Calculated properties

compound & symmetry & case & experimental value & functional & remark & result \\
\hline
germanium & I4/mmm, #139 & - & - & r2SCAN-L & - & N(E) within ~0.4 eV of E$_{F}$ 0.478 states/eV per atom \\
NiAs-type IrSn & P63/mmc & Mn substituting for Ir, 16.7% Mn & - & HSE12s & - & N(E) within ~0.4 eV of E$_{F}$ 0.343 states/eV per atom; spin polarization ratio near the Fermi energy -9.96 %; cell spin magnetic moment 4.514 Bohr magnetons; max. atomic spin moment m$_{s}$ 4.494 Bohr magnetons \\
TaNbAu2 & Cmm2 & - & - & PET-OMat-S (machine-learned potential) & - & bulk elastic modulus 157 GPa \\
SrCaTi2N4 & P4mm & neutral Sr interstitial, 32-atom cell & - & MGGAC & doubtful: the moment doesn't fit the electron count, so bands are partly filled on this k-mesh & cell spin magnetic moment 0.642 Bohr magnetons; max. atomic spin moment m$_{s}$ 0.074 Bohr magnetons \\
MnCo$_{3}$PtNi$_{3}$ & Pmm2, #25 & - & - & r²SCAN & - & N(E) within ~0.4 eV of E$_{F}$ 0.808 states/eV per atom; spin polarization ratio near the Fermi energy -60.74 %; max. atomic spin moment m$_{s}$ 3.572 Bohr magnetons \\
LaCoSb$_{2}$ & P4/nmm, #129 & (101) face, 4.0 Å thick layer & - & HSE & doubtful: it includes the strain energy of another functional's geometry & surface energy σ 0.8 J m⁻² \\
anticotunnite lithium sulfide & - & (010) face, 3.8 Å thick layer & - & HSE & - & valence band maximum below the vacuum level 4.9 eV \\
InAl$_{3}$P$_{3}$As & Cm, #8 & (010) face, 6.0 Å thick layer & - & GW (G₀W₀@r2SCAN) & - & theoretical VBM–CBM gap 1.8 eV \\
aluminum vanadate & Pnc2, #30 & - & - & r2SCAN+rVV10 & - & theoretical largest gap near E$_{F}$ 2.303 eV; theoretical energy gap between occupied and unoccupied states 2.303 eV \\
Ru$_{4}$CoAu$_{4}$ & I4/mmm, #139 & - & - & MACE-MPA-0 (machine-learned potential) & - & bulk elastic modulus 177 GPa \\
Ta$_{4}$GaTe$_{4}$Se$_{4}$ & F-43m, #216 & Pb$_\text{Ga}$, 1 of 4 replaced & - & HSE & - & ΔE$_{sub}$ 2.1 eV \\
rhombohedral chromium(III) chloride & - & - & ordered moment 2.86 μB (single crystal, for Cr, 5.5 K, single-crystal neutron diffraction) & rev-vdW-DF2 & - & max. atomic spin moment m$_{s}$ 2.842 Bohr magnetons \\
Pd$_{3}$Ag$_{5}$ & Cmmm, #65 & V$_\text{Pd}$[0] (next to 10 Ag and 2 Pd), 32 atoms per supercell & - & r²SCAN & - & N(E) within ~0.4 eV of E$_{F}$ 0.334 states/eV per atom \\
GdFe$_{2}$B$_{2}$ & I4/mmm, #139 & - & - & HISS & - & N(E) within ~0.2 eV of E$_{F}$ 0.265 states/eV per atom; spin polarization ratio near the Fermi energy 0.97 %; max. atomic spin moment m$_{s}$ 7.092 Bohr magnetons \\
Ni$_{5}$InSe & P4/mmm, #123 & Br$_\text{Se}$, 1 of 4 replaced & - & PET-OMAD-S (machine-learned potential) & - & ΔE$_{sub}$ 2.0 eV \\
Hf$_{3}$TaRu$_{2}$ & P4/mmm, #123 & V$_\text{Ta}$[0], 24 atoms per supercell & - & GGA-PBEsol & - & N(E) within ~0.4 eV of E$_{F}$ 0.643 states/eV per atom \\